Calculated properties

Compound & Space group & Case & measured & Theory & Remark & V/N [Å³ per atom] \\
\hline
cubic lithium phosphate & P-43m, No. 215 & - & Li3PO4 (Pnma): volume 9.93 Å³/atom (diffraction) & PET-OMAD-S (machine-learned potential) & - & 15 \\
orthorhombic ordered Ba0.75Sr0.25 & Pmm2, No. 25 & - & - & mBEEF & - & 66 \\
cubic OsSrLi2O6 & Fm-3m, No. 225 & - & - & r²SCAN & - & 15 \\
Ge2BiSbSe5 & Cm & - & - & GGA-PBEsol & - & 26 \\
LaYP2 & P4/mmm & - & - & LDA & - & 24 \\
CoIn2 & P4/mmm & - & CoIn2 (Fddd): volume 18.46 Å³/atom (diffraction) & r²SCAN & - & 19 \\
trigonal AuHfTi & P-3m1, No. 164 & - & - & LDA & - & 17 \\
zinc-blende indium phosphide & - & - & volume 25.27 Å³/atom (diffraction) & PET-OMAD-S (machine-learned potential) & - & 25 \\
ScPd2Zn & P4/mmm & - & - & LDA & - & 15 \\
tetragonal ordered AgZn0.5Cd0.5 & I-4m2, No. 119 & - & - & optB88-vdW & - & 18 \\
tetragonal Sc2Sr3O6 & I4/mmm, No. 139 & - & - & r²SCAN & - & 15 \\
trigonal Y2LaNO2 & P-3m1, No. 164 & - & - & BEEF-vdW & - & 15 \\
rhombohedral B6Si & R-3m, No. 166 & - & B6Si (Pm-3m): volume 10.06 Å³/atom (diffraction) & PET-OMat-S (machine-learned potential) & - & 9 \\
rhombohedral MgSe2 & R-3m, No. 166 & (0001) in-plane biaxial strain of +3.6% & - & HSE & - & 26 \\
tetragonal V2TaC3 & P4/nmm, No. 129 & - & - & r²SCAN & - & 10 \\
2H-tungsten disulfide & - & - & volume 17.68 Å³/atom (diffraction) & LDA & - & 17 \\
orthorhombic RuV5 & Cmmm, No. 65 & (100) in-plane biaxial strain of +0.75% & - & HSE & - & 13 \\
RbKCd2Sb2 & P-3m1 & - & - & BEEF-vdW & - & 38 \\
NiInBi & P63mc & - & - & PET-OMat-S (machine-learned potential) & - & 23 \\
rhombohedral ZnLiSH & R-3m, No. 166 & - & - & MS0 & - & 15 \\
tetragonal ordered Ba0.25Sr0.75NiSi & I4mm, No. 107 & at a pressure of 4 GPa & - & GGA-PBEsol & - & 19 \\
monoclinic CdAg2GeSe2Te2 & C2, No. 5 & +0.5% [010] uniaxial strain & - & PET-MAD-S 1.6 (machine-learned potential) & - & 29 \\
orthorhombic PbGe7 & Pmm2, No. 25 & - & - & r²SCAN & - & 25 \\
orthorhombic Sn2Ca3O7 & Cmmm, No. 65 & - & - & MACE-MPA-0 (machine-learned potential) & - & 14 \\
RaMgPH & P3m1 & -1% biaxial strain in the (0001) plane & - & PET-MAD-S 1.6+D3(BJ) (machine-learned potential) & - & 23 \\
tetragonal In2ZnLa3 & P4/mmm, No. 123 & (001) in-plane biaxial strain of +2.25% & - & HSE & - & 30 \\
trigonal strontium aluminosilicate & P-3, No. 147 & - & - & r2SCAN+rVV10 & - & 14 \\
Ba2AsCl & P4/mmm & - & - & HSE & - & 36 \\
trigonal hafnium tungstate & P-3m1, No. 164 & (0001) in-plane biaxial strain of +1.6% & - & rVV10 & doubtful: it relaxed to a cell whose proportions differ from the given one's by over 8% & 15 \\
monoclinic C2Cl4S2 & P21/c, No. 14 & - & - & rVV10 & - & 21 \\
rhombohedral ZnRbK3As2 & R3m, No. 160 & - & - & r²SCAN & - & 38 \\
Sr5CaAg4Zn2 & C2/m & at 2 GPa & - & r²SCAN & - & 27 \\